Simulation summary

With hybrid DFT (HSE06), we obtain for AlNiRh [P3m1, No. 156] (remark: doubtful) an average volume per atom of 13.3 A^3/atom.

With DFT (PBEsol), we obtain for Ni4Pt [I4/m, No. 87] (+0.8% biaxial strain in the (001) plane) a near-Fermi-level density of states (DOS, window half-width ≈ 0.2 eV) of 1.519 states/eV per atom, a spin polarization around the Fermi energy of -73.35 %, a largest atomic spin magnetic moment of 0.637 μB, an E_MAE (easy axis > 0) of -0.344 meV per atom, a magnetocrystalline anisotropy energy density (positive for an easy axis) of -4.803 MJ/m³ and an orbital moment m_orb of the most strongly magnetic element of 0.026 μB.

With vdW-DF-cx, we obtain for SSc4Se3Te2 [R3m, No. 160] a directional harmonic mean hole mass ⟨1/m_h*⟩⁻¹ of 0.410 mₑ.

With DFT (PBEsol), we obtain for Cu3Mn3Se8 [R-3m, No. 166] (spins 120° order) a largest atomic spin magnetic moment of 2.580 μB, an energy relative to the solution from a ferromagnetic initial guess of 28.44 meV per Mn atom and a near-Fermi-level density of states (DOS, window half-width ≈ 0.4 eV) of 0.586 states/eV per atom.

With DFT (PBEsol), we obtain for CoCu3 [Pmmn] (remark: not the ground state) an average volume per atom of 11.1 A^3/atom.

With PET-MAD-S 1.6 (machine-learned potential), we obtain for copper(I) tetrabromoaluminate (CuAlBr4) [I-4, No. 82] a wavenumber of the lowest-lying optical phonon at the Brillouin zone centre (negative if imaginary) of 49.80 1/cm.

With PET-OMat-S (machine-learned potential), we obtain for MgHgS2 [Cm] an average volume per atom of 24.9 A^3/atom.

With hybrid DFT (HSE06), we obtain for MoO6Pb3 [C2/m, No. 12] (-1% biaxial strain in the (001) plane) a longest O bond length in the first coordination shell of 1.953 angstrom and an out-of-plane strain normal to (001) of 1.204 %.

Calculations on MgPb2SSe2 [Cmc21, No. 36] with r2SCANh yield a theoretical VBM–CBM gap of 1.77 eV.

Calculations on CdSnTe2 [P4/mmm, No. 123] (on the lattice of PbSnTe2) with LAK yield a theoretical VBM–CBM gap of 0.00 eV.

Calculations on Al3GaP4 [Pmm2, No. 25] (+0.75% biaxial strain in the (100) plane) with hybrid DFT (HSE06) yield a theoretical VBM–CBM gap of 2.25 eV.

Calculations on C6H2Cl2O4 [P21/c, No. 14] (at 1.5 GPa) with r2SCAN+D3(BJ) (remark: without LO-TO splitting) yield an ω_max(Γ) of 3231 1/cm.

With WC, we obtain for LaYCu2O4 [P-3m1] a formation energy from the elements of -2.36 eV/atom.

Calculations on In5N2Sb3 [Imm2, No. 44] (at 2 GPa) with DFT (r2SCAN) yield a near-Fermi-level density of states (DOS, window half-width ≈ 0.2 eV) of 0.239 states/eV per atom.

With DFT (PBEsol), we obtain for gadolinium cuprate (Gd2CuO4) [I4/mmm, No. 139] (-1.6% uniaxial strain along [100]) a c lattice constant of 11.81 angstrom, a density of 8.415 g/cc, an average distance from each atom to its closest neighbor of 2.106 angstrom, a d_min(Cu–first shell) of 1.898 angstrom, a longest Cu bond length in the first coordination shell of 1.946 angstrom and a mean transverse strain ε_trans of 0.542 %. Measurements on unstrained Gd2CuO4 (I4/mmm) find a = 3.89, c = 11.8 Å (diffraction).

With AFQMC, we obtain for As2Br2SeTe [Pm, No. 6] (Pm order with 46% unlike pairs) an E_coh of 2.510 eV/atom.